First-principles data

In₅P₃Sb₂ [No. 5] was studied in PBEsol, where its shear modulus (Hill average) equals 26.48 GPa, its Young's modulus (Hill average) equals 68.44 GPa, its Poisson's ratio (Hill average) equals 0.292, its Vickers hardness (empirical estimate) equals 3.998 GPa, its longitudinal speed of sound in a polycrystal equals 4.137 km/s and its transverse speed of sound in a polycrystal equals 2.241 km/s. Within r2SCAN, cubic perovskite barium ruthenate is found to have a volume of 13.0 Å³/atom. In experiments on BaRuO3 (R-3m), the volume is 13.78 Å³/atom (diffraction). Within r2SCAN-L, V_Ru⁰ (site 2 of 2) in BiRu₂AlO₆ [No. 146] (40-atom cell) is found to have a density of states within about 0.4 eV of the Fermi level of 0.345 states/eV per atom, a spin polarisation near the Fermi level of -60.87 %, a net spin moment of the cell of 10 μB and a largest spin moment on one atom of 1.207 μB. Within LDA, the (11-20) CaScB₄ surface [No. 191] (7.9 Å film) is found to have a density of states within about 0.2 eV of the Fermi level of 0.353 states/eV per atom. In3P2As [C2] was studied in evGW0@r2SCAN, where its computed smallest direct gap equals 1.024 eV. Zr_Sr in Sr₂CaInN [No. 123] (1 in 16) was studied in r2SCAN+SOC, where its density of states within about 0.4 eV of the Fermi level equals 0.685 states/eV per atom. PbBi₃Fe₃TiO₁₂ [No. 1] was studied in LDA (remark: not the ground state; doubtful: the moment doesn't fit the electron count, so bands are partly filled on this k-mesh), where its computed gap between filled and empty levels equals 0.000 eV. A (001) film of ZrMnGe (about 14 Å thick (on the ordered crystal's own axes), with Ta for the outermost Zr) was studied in HSE06 (remark: doubtful), where its work function equals 3.89 eV. Fe₄CoGa [No. 123] was studied in r2SCAN, where its formation energy equals -0.08 eV/atom. the (001) ZrAu surface [No. 129] (12.6 Å film) was studied in r2SCAN, where its surface energy equals 2.23 J/m2. Within HSE06, Se_Sb (site 3 of 4) in Ga₈As₃Sb₅ [No. 38] (1 in 10) (remark: doubtful) is found to have a substitution energy of 0.14 eV. the (110) Rb₄Hg₂O surface [No. 12] (12.3 Å film) was studied in HSE06 (remark: doubtful: it includes the strain energy of another functional's geometry), where its surface energy equals 0.11 J/m2. A (001)-oriented film of Ti₅Ru₆As (about 13 Å thick (on the ordered crystal's own axes), with Hf for the outermost Ti) was studied in PBEsol, where its mean distance to the nearest neighbour equals 2.569 Å, its height between the outermost atoms equals 11.35 Å and its distance from a replaced site to the nearest atom of the rest of the film equals 2.649 Å. Within N12, a (100) film of LaPtRhGe2 (about 8 Å thick (on the ordered crystal's own axes), with Ir for the outermost Pt) is found to have a density of states within about 0.2 eV of the Fermi level of 0.610 states/eV per atom. Fe_Ni (site 2 of 2) in α-nickel molybdate [No. 12] (1 in 4) was studied in r2SCAN, where its substitution energy equals -0.36 eV. the (110) Ca₂AuBi surface [No. 225] (10.6 Å film) was studied in LDA, where its electron affinity equals 3.46 eV. The (11-20) surface of VCoSi [R-3m] (5.6 Å film) was studied in r2SCAN, where its magnetic moment equals 0.45 μB/atom. BaMg2Si2 [I4/mmm] was studied in OFR2, where its density of states within about 0.4 eV of the Fermi level equals 0.280 states/eV per atom. Mgᵢ⁰ in Mg₃TiTa₃N₈ [No. 166] (30-atom cell) was studied in LDA, where its density of states within about 0.4 eV of the Fermi level equals 0.253 states/eV per atom. Within HSE06, V_O⁰ in KLaO₂ [No. 194] (32-atom cell) is found to have a computed widest gap near the Fermi level of 3.550 eV and a computed gap between filled and empty levels of 1.085 eV. Within r2SCAN, Ag substituting for Zn (site 1 of 2) in InZnBr3 [P1] (1 in 6) is found to have a computed widest gap near the Fermi level of 2.568 eV and a computed gap between filled and empty levels of 0.000 eV. Within r2SCAN, the (11-20) CsAcSSe surface [No. 160] (6.7 Å film) is found to have an ionization potential of 3.98 eV. The (11-20) surface of Mn2IrN [P-6m2] (9.2 Å film) was studied in PBEsol+DMFT, where its computed band gap equals 0.00 eV. Within PBEsol, InGaB₂As₄ [No. 1] (remark: doubtful: it relaxed to a cell whose proportions differ from the given one's by over 8%) is found to have a formation energy of 0.04 eV/atom. The (100) surface of MgHgSe2 [Pna21] (14.8 Å film) was studied in HSE06, where its electron affinity equals 4.29 eV. WPd5Cu4 [P4/mmm] was studied in SG4 (remark: doubtful: it includes the strain energy of another functional's geometry), where its formation energy equals -0.09 eV/atom. Within r2SCAN+SOC, Br_S (site 2 of 2) in Y₄AgSeS₂ [No. 10] (1 in 8) (remark: doubtful: it includes the strain energy of another functional's geometry) is found to have a substitution energy of 2.22 eV. Within r2SCAN, the (110) Rb₂PbO₃ surface [No. 62] (7.9 Å film) is found to have an ionization potential of 4.47 eV. Within PBEsol+D3(BJ), the (010) LiMgInO₃ surface [No. 44] (10.7 Å film) is found to have an ionization potential of 5.46 eV. Within PBEsol+D3(BJ), the (101) Au₅Ag₄Ge surface [No. 123] (5.7 Å film) (remark: doubtful: it includes the strain energy of another functional's geometry) is found to have a surface energy of 1.78 J/m2. Sr2PtZn3Ga4 [P-4m2] was studied in PBEsol, where its density of states within about 0.4 eV of the Fermi level equals 0.447 states/eV per atom. BeSe₈ [No. 1] (close pair) was studied in rev-vdW-DF2, where its shortest distance between the two Be atoms equals 3.583 Å.